Computed values

According to r2SCAN, tetragonal BaIr$_{2}$As$_{2}$ (I4/mmm) has a mass per unit volume of 10.37 g/cm^3, an energy relative to competing phases of -33 meV atom⁻¹, a cohesive energy of 5.16 eV per atom and a density of states at the Fermi level of 0.54 per eV per atom.
According to VASP (PBE), Al$_{3}$GaAs$_{4}$ (1.15 µm, 1e15 cm⁻³ doping) has a reverse breakdown voltage of 42.2 V, a log10 tunnel current at BV of -19.3 A/cm² and an ionization threshold energy for electrons of 2.77 eV.
According to r2SCAN+rVV10, spinel Ho$_{2}$MgSe$_{4}$ has a ΔH$_{f}$ of -2.0 eV per atom.
At the r2SCAN+rVV10 level, CsZn2As2 (I4/mmm, no. 139) shows a ΔH$_{f}$ of -0.4 eV per atom.
According to r2SCAN, the cubic ZrCuAu$_{2}$(211) surface (Fm$\bar{3}$m) has a γ$_{surf}$ of 1.4 J/m².
At the PBEsol+U+V (U and V by linear response) level, TiO2-II (Pbcn) (element: Ti) shows a maximum atomic moment m$_{max}$ within PBEsol+U+V of 0.00 μ_B.
At the rev-vdW-DF2 level, the 1T-zirconium disulphide(0001) surface shows a γ$_{surf}$ of 0.2 J/m².
At the GW (G0W0 from r2SCAN) level, β-trilithium tantalate (start: r²SCAN) shows a calculated energy band gap of 7.2 eV. Experiment gives Li3TaO4 (C2/c) a smallest direct gap of 4.85 eV (diffuse reflectance).
According to PBE, the (111) surface of PtIn2 (Fm-3m) has a γ$_{surf}$ of 0.7 J/m².
According to r2SCAN, BaCa3Ti2O7(O2) (Pmc21) has a volume of 13 Å³/atom.
According to our DFT code (PBEsol), MoS2: monolayer MoS2 with 1 Mo and 3 Si added, structure 6b93c5 has an energy relative to the initial configuration of -1.38 eV.
At the HSE06 level, BiBO3 (P21/c) shows a calculated minimum direct energy gap of 4.23 eV.
At the BEEF-vdW level, monoclinic AgCuO$_{2}$ (C2/m) (compare: structure) (remark: relaxed again to an a axis 8% longer than its try's) shows a DFT formation energy E$_{form}$ (BEEF-vdW) of -0.351 eV per atom, a formation energy uncertainty from the BEEF-vdW ensemble of 0.169 eV per atom, an ensemble standard deviation of the energy relative to the lower-energy structure reported in its trial of 42 meV atom⁻¹ and a fraction of the ensemble placing it below the lower-energy structure in its trial report of 83 %.
At the HSE06 level, monoclinic potassium aluminum hexahydride (K$_{3}$AlH$_{6}$) (P2$_{1}$/c) shows a calculated energy band gap of 4.0 eV.
According to r2SCAN+rVV10, hexagonal ordered Cs$_{0.5}$K$_{0.5}$S (P6$_{3}$/mmc) has a mass per unit volume of 2.80 g/cm^3, an energy relative to competing phases of 13 meV atom⁻¹ and a cohesive energy of 3.08 eV per atom.
At the DFT code (r2SCAN) level, CuGaSe$_{2}$ with 10^20.2 magnesium dopant atoms per cubic centimetre, synthesized at 950 °C with the anion share set to 1 and the copper share to 1 shows an acceptor ionisation energy of 0.0408 eV.
At the DD-r2SCANH with spin-orbit coupling level, monoclinic ordered Sr$_{0.75}$Ca$_{1.25}$HfO$_{4}$ (C2) shows an energy by which the lowest direct gap exceeds the band gap with the DD-r2SCANH functional of 0.00 eV.
According to our DFT code (PBEsol), Al2O3: α-Al2O3 with 2 N added and 1 O removed, in charge state −2, structure b51ce0 has an energy relative to the initial configuration of 0.03 eV.
At the r2SCAN level, tetragonal NdRuSi$_{3}$ (I4mm) shows a mass per unit volume of 6.21 g/cm^3, an energy relative to competing phases of 12 meV atom⁻¹ and a density of states at the Fermi level of 0.34 per eV per atom.
According to r2SCAN, the orthorhombic ScAlGe(130) surface (Cmcm) has a γ$_{surf}$ of 0.9 J/m².
At the HSE06 level, tetragonal Tl$_{2}$SrTa$_{2}$O$_{7}$ (I4/mmm) shows a calculated minimum direct energy gap of 3.69 eV.
At the PBE level, the (001) surface of CsCaAl5Ge3 (P4mm) shows a γ$_{surf}$ of 0.2 J/m².
According to r2SCAN+rVV10, tetragonal Cs$_{2}$YbI$_{2}$Cl$_{2}$ (I4/mmm) has a volume of 40 Å³/atom.
At the r2SCAN level, LaLuO3 (R3c) shows a mass per unit volume of 8.01 g/cm^3, an energy relative to competing phases of 22 meV atom⁻¹ and a cohesive energy of 7.12 eV per atom.